Computed values

1. SrMgAg2Ga2 (No. 164), (10-10) slab, t_film = 11.6 Å: GGA-PBEsol theoretical bandgap 0.0 eV
2. FeMnPtPd2Ni3 (No. 6): r²SCAN volume per atom 13 A^3/atom
3. Ba4Hg2As3P (No. 8): MACE-MPA-0 (machine-learned potential) volume per atom 33 A^3/atom
4. Hf3Zr4TiN8 (No. 166), B_N (next to 3 Hf and 3 Zr), 1 out of 16: SevenNet-l3i5 (machine-learned potential) substitution energy 2.2 eV
5. CdHg4Te5 (No. 8), Ga_Hg (site 2 of 2), 1 out of 12: GGA-PBEsol (remark: doubtful) substitution energy 0.2 eV
6. Sr4Ti2MoRuO12 (No. 139): HSE theoretical bandgap 1.3 eV
7. dimanganese arsenide (No. 216), (1 1 0) slab, t_film = 7.7 Å: GGA-PBEsol (remark: doubtful) E_surf 1.9 J/m2
8. Y3Se2 (No. 164): rMS-RPBEl N(E) within ~0.4 eV of EF 0.696 states/eV per atom
9. CsPSSe2 (No. 71), I_Se, 1 out of 16: r²SCAN lattice parameter along the a axis 7.478 Å, b 9.389 Å, lattice parameter c 9.797 Å, mean shortest interatomic distance from the doping site 2.984 Å, change in average atomic volume 0.957 %
10. tetragonal strontium titanium trioxide, Rh_Sr, 1 out of 8: DD-r²SCANH theoretical largest spacing between adjacent energy levels near the Fermi level 3.238 eV, theoretical gap between the highest occupied and lowest unoccupied levels 3.238 eV, net magnetic moment of the simulation cell (spin only) 3 μ_B, maximum spin magnetic moment on a single atom 2.399 μ_B [experiment: undoped SrTiO3 (perovskite, I4/mcm): band gap = 3.26 eV (single crystal, 3 K, optical absorption)]
11. CuInAl4O8 (No. 216), neutral V_O (next to 3 Al and 1 Cu), 28-atom cell, μi = μi(pure element): LDA (remark: doubtful: it includes the strain energy of another functional's geometry) E_f 5.7 eV
12. PdAu2Zn2 (No. 166): OFR2 N(E) within ~0.4 eV of EF 0.244 states/eV per atom
13. Nb2VAu (No. 123), (1 1 0) slab, t_film = 9.1 Å: HSE (remark: doubtful: it includes the strain energy of another functional's geometry) E_surf 2.0 J/m2
14. CaAg2IrF8 (No. 10), neutral H_i, 36-atom cell, μi = μi(pure element): GGA-PBEsol (remark: doubtful) E_f 0.8 eV
15. Ag7Cu (P-1), neutral Cu-on-Ag antisite (site 1 of 4), 24-atom cell: r²SCAN+SOC (remark: doubtful: the k-mesh, or the interpolation on it, may be too coarse) N(E) within ~0.4 eV of EF 0.240 states/eV per atom
16. Mg4Zn3O7 (R3), neutral Zn vacancy, 28-atom cell: MGGAC net magnetic moment of the simulation cell (spin only) 1.999 μ_B, maximum spin magnetic moment on a single atom 0.235 μ_B
17. ScPt7 (Fm-3m), neutral Pt vacancy (next to 10 Pt and 2 Sc), 32-atom cell, Pt-rich: GGA-PBEsol E_f 1.4 eV
18. Y3AsS2 (P-3m1), (11-20) surface, 3.9 Å film: LDA (remark: doubtful: it includes the strain energy of another functional's geometry) E_surf 1.3 J/m2
19. Cd2Zn3S3Se2 (No. 160), (11-20) slab, t_film = 4.0 Å: r²SCAN CBM depth below vacuum 3.5 eV
20. Pt4Si (No. 129): LDA (remark: doubtful: it includes the strain energy of another functional's geometry) E_form -0.4 eV atom⁻¹
21. CaPd7 (No. 225), neutral V_Ca, 32-atom supercell, Pd-rich conditions: r²SCAN+SOC E_f 1.0 eV
22. Sc4PtCu2Ga (R-3m): r²SCAN E_form -0.7 eV atom⁻¹
23. Ca2PbI6 (No. 162), neutral H_i, supercell size: 27 atoms: rVV10 net magnetic moment of the simulation cell (spin only) 1 μ_B, maximum spin magnetic moment on a single atom 0.423 μ_B
24. manganese monoselenide (No. 129), Bi_Mn, 1 out of 16: LDA N(E) within ~0.4 eV of EF 0.135 states/eV per atom, spin polarisation in the vicinity of the Fermi level -55.25 %, net magnetic moment of the simulation cell (spin only) 4.004 μ_B, maximum spin magnetic moment on a single atom 4.185 μ_B
25. Ag2HgGeSeTe3 (No. 8), (0 1 0) slab, t_film = 8.9 Å: HSE theoretical smallest valence-to-conduction band gap at the same k-point 1.679 eV
26. PdGeBi (C2/m), (001) surface, 15.0 Å film: HISS theoretical bandgap 0.0 eV
27. Ta5Mo (No. 164): PET-OMat-S (machine-learned potential) G_VRH 39.10 GPa, Hill-averaged Young's modulus 109.9 GPa, elastic tensor component C11 241.9 GPa, elastic tensor component C12 172.7 GPa, elastic tensor component C13 168.7 GPa, elastic tensor component C33 237.9 GPa
28. In6Al2P5As3 (No. 1), neutral V_In (site 2 of 6), supercell size: 32 atoms: GGA-PBEsol (remark: doubtful) net magnetic moment of the simulation cell (spin only) 0.402 μ_B, maximum spin magnetic moment on a single atom 0.073 μ_B
29. FePd9Ag2 (No. 123), In_Ag, 1 out of 4: r²SCAN+rVV10 (remark: doubtful: it includes the strain energy of another functional's geometry) substitution energy -1.7 eV
30. lead monoselenide (No. 194), (10-10) slab, t_film = 14.6 Å: r²SCAN+rVV10 ionisation energy 4.7 eV
31. GaB4As2P2Sb (No. 1): r²SCAN volume per atom 15 A^3/atom
32. WMo2Al8 (No. 12), (1 0 0) slab, t_film = 9.0 Å: GGA-PBEsol N(E) within ~0.2 eV of EF 0.620 states/eV per atom